{"compound": "LiCoBO3", "space_group": "P-1", "system": "double counting: following, kelvin: 600", "method": "PBEsol+DMFT at 600 K", "magnetic-ion PDOS normalized to the total DOS at the poorer DMFT gap edge (0 when the gap is absent or determined by a wide band) [%]": 89, "average long-lived magnetic moment of the Co atoms from DMFT [μB]": 2.9}
{"compound": "LaOS", "space_group": "Cmce", "method": "r2SCAN+rVV10", "volume per atom [A^3/atom]": 19.3, "lab value": "volume 19.43 Å³/atom (diffraction)"}
{"compound": "Na5Cu3Au2O10", "space_group": "P-1", "method": "r2SCAN+rVV10", "total magnetic moment per atom [Bohr magnetons per atom]": 0.00}
{"compound": "rubidium tetrafluoroaurate(III)", "space_group": "Pm-3m", "method": "DFT (r2SCAN)", "total magnetic moment per atom [Bohr magnetons per atom]": 0.00}
{"compound": "BaAg4TeSe2", "space_group": "Cmcm", "method": "hybrid DFT (HSE06)", "calculated band gap [eV]": 0.70}
{"compound": "C2SbH7", "space_group": "Pmn21", "method": "r2SCAN+D4", "lattice energy [kJ mol⁻¹]": 34.3}
{"compound": "NbSe2Cl2", "space_group": "C2/m", "method": "DFT (r2SCAN)", "calculated density [g/cm3]": 4.28, "E_hull (compound itself excluded from the hull) [meV atom⁻¹]": 2, "cohesive energy of the solid [eV/atom]": 3.94}
{"compound": "CrAsO4", "space_group": "I41md", "system": "compare: structure", "method": "LDA against the same structure", "E − E_ref (LDA, ref: lower-energy structure in the trial report) [meV atom⁻¹]": -85}
{"compound": "CsCuWS4", "space_group": "I-4", "method": "r2SCAN+rVV10", "formation energy per atom [eV/atom]": -0.91}
{"compound": "NaSiH3", "space_group": "Cm", "method": "DFT (r2SCAN)", "formation energy per atom [eV/atom]": -0.09}
{"compound": "AuTe2I", "space_group": "Pmma", "method": "r2SCAN+D4", "total magnetic moment per atom [Bohr magnetons per atom]": 0.00}
{"compound": "Ba2Mn4As2Se3", "space_group": "I-4m2", "method": "r2SCAN+rVV10", "calculated density [g/cm3]": 5.32, "E_hull (compound itself excluded from the hull) [meV atom⁻¹]": 58, "cohesive energy of the solid [eV/atom]": 4.14}